Crystal	Symmetry	Functional	Volume [Å³ per atom]	experiment
CZTS	Ama2	r2SCAN	20.0	Cu2ZnSnS4 (I-4): volume = 20.02 Å³/atom (293 K, diffraction)